Calculated properties

1. orthorhombic CuSeO4 (space group Cmcm, no. 63), under uniaxial strain of -1.5% in the [100] direction: PBEsol volume 11.9 Å3/atom
2. monoclinic Ti3CrCN3 (space group Cm, no. 8), under uniaxial strain of -3% in the [001] direction: CHGNet 0.3.0 (machine-learned potential) volume 9.4 Å3/atom
3. WMoSeSTe2 (space group P3m1), +1.6% uniaxial strain along [11-20]: GLLB-SC average electron effective mass 0.84 mₑ
4. monoclinic Ta2VMn (space group P2/m, no. 10), (001)-plane biaxial strain: +2%, cell clamped out of plane: PBE electronic density of states near the Fermi level (within about 0.2 eV) 1.042 states/eV per atom, average Fermi velocity 3.540 10⁵ m/s, strain energy E_s 15.83 meV/atom, direction-averaged in-plane stress σ_ip (positive for tension) 8.131 GPa
5. Nb2TiVO8 (space group Cm), +1.5% uniaxial strain along [001]: r2SCAN electronic density of states near the Fermi level (within about 0.4 eV) 0.286 states/eV per atom, spin polarization ratio near the Fermi energy 49.40 %, largest atomic spin magnetic moment 1.395 μB
6. cubic ordered Al0.75In0.25As (space group P-43m, no. 215), under uniaxial strain of +0.5% in the [110] direction: PBE volume 24.9 Å3/atom
7. MoGa4 (space group Immm): PBEsol volume 17.1 Å3/atom
8. triclinic Ag2VO2F (space group P-1, no. 2): PBE+U a-axis length 3.087 Å, length of lattice vector b 3.090 Å, c 20.07 Å
9. hexagonal InN (space group P63/mmc, no. 194): r2SCAN+rVV10 (remark: doubtful) G_Hill 49.68 GPa, Young's modulus (Voigt–Reuss–Hill average) 136.3 GPa, Poisson's ratio (Voigt–Reuss–Hill average) 0.372
10. 2H-SiC: PBEsol computed minimum direct band gap 3.841 eV; vs measured: SiC (cubic, F-43m): smallest direct gap 6.0 eV (300 K)
11. orthorhombic ordered SnS1.5Se0.5 (space group Pmc21, no. 26), under uniaxial strain of -1% in the [010] direction: PBE+D3(BJ) longest S–neighbour distance in the first coordination sphere 2.606 Å, strain averaged over the two transverse directions 0.262 %
12. trigonal WNb2C3 (space group P-3m1, no. 164), under an applied pressure of 2.5 GPa: r2SCAN computed band gap E_g 0.00 eV
13. CsPbI3 (space group P4/mbm), +2% biaxial strain in the (001) plane, other dimensions held: PET-MAD-S 1.6+D3(BJ) (machine-learned potential) strain energy E_s 4.262 meV/atom, direction-averaged in-plane stress σ_ip (positive for tension) 0.668 GPa
14. θ-TaN (space group P-6m2), at 9 GPa: PBEsol electronic density of states near the Fermi level (within about 0.2 eV) 0.035 states/eV per atom
15. rhombohedral ScAlO3 (space group R3c, no. 161): rigid-ion Morse (force field) volume 10.0 Å3/atom; vs measured: ScAlO3 (Pnma): volume 9.30 Å³/atom (diffraction)
16. hexagonal Mg4As2Se (space group P-6m2, no. 187): HSE03 computed minimum direct band gap 1.215 eV
17. Li2NbBiO6 (space group R3): HSE06@PBE computed band gap E_g 3.02 eV
18. InGaO3 (space group Cm), +3% uniaxial strain along [010]: HSE06@PBE computed band gap E_g 2.67 eV; vs measured: unstrained InGaO3 (β-Ga2O3 type, C2/m): band gap 3.3 eV (approximate)
19. rhombohedral NaHF2 (space group R-3m, no. 166), under uniaxial strain of -3.6% in the [0001] direction: PBEsol a-axis length 3.547 Å, c 13.28 Å, crystal density 2.135 g/cm3, nearest-neighbor distance averaged over all atoms 1.432 Å, minimum first-shell coordination distance d_min of Na 2.312 Å, longest Na–neighbour distance in the first coordination sphere 2.312 Å; vs measured: unstrained NaHF2 (R-3m): a = 3.468, c = 13.76 Å (298 K, X-ray powder diffraction with a tungsten internal standard), density 2.14 g/cm³
20. orthorhombic ordered Sn0.5Si0.5O2 (space group Cmmm, no. 65), shear strain of +2.25% between the [001] and [010] directions: LDA hole effective mass (harmonic mean over directions) 1.298 mₑ, strain energy E_s 1.295 meV/atom, shear stress 1.917 GPa
21. tetragonal FePt2Ni (space group P4/mmm, no. 123), under uniaxial strain of +2.4% in the [001] direction: EAM (force field) volume 12.8 Å3/atom
22. orthorhombic Ru3Ir5 (space group Amm2, no. 38), (001)-plane biaxial strain: +2.4%, cell clamped out of plane: r2SCAN (remark: doubtful: the k-mesh, or the interpolation on it, may be too coarse) electronic density of states near the Fermi level (within about 0.2 eV) 1.036 states/eV per atom
23. dhcp Pd, ε_biax = +1% in the (0001) plane: PBE a-axis length 2.807 Å, c 9.078 Å, crystal density 11.41 g/cm3, nearest-neighbor distance averaged over all atoms 2.789 Å, minimum first-shell coordination distance d_min of Pd 2.789 Å, longest Pd–neighbour distance in the first coordination sphere 2.807 Å; vs measured: unstrained Pd (Fm-3m): density 12 g/cm³ (at STP)
24. cubic TaCd3 (space group Pm-3m, no. 221): PBE E_f 0.30 eV per atom
25. Al4N3Cl3, freestanding sheet, in the unit cell of Ga4N3Cl3: PBE (remark: doubtful) E_vac − E_VBM 6.72 eV
26. collapsed tetragonal CaFe2As2 (space group I4/mmm, no. 139), ε_biax = -1.6% in the (110) plane: PBEsol lowest zone-center optical phonon frequency (negative if imaginary) 158.9 cm^-1
27. CuPt-ordered In0.5Ga0.5Sb: LDA lowest zone-center optical phonon frequency (negative if imaginary) 35.58 cm^-1
28. rhombohedral Cs4TiSnI12 (space group R-3m, no. 166): MACE-MPA-0 (machine-learned potential) volume 47.5 Å3/atom
29. PbSiSb2 (space group R3m), at 2 GPa: LDA volume 27.7 Å3/atom
30. cubic In (space group Pm-3m, no. 221): PBE (remark: doubtful) volume 29.7 Å3/atom; vs measured: In (I4/mmm): volume 26.02 Å³/atom (diffraction)
31. AgCd3VO6 (space group R-3c): PBE+U magnetization M 0.00 μ_B/atom
32. trigonal Mg3S2Se (space group P-3m1, no. 164): PBE+D3 computed minimum direct band gap 3.097 eV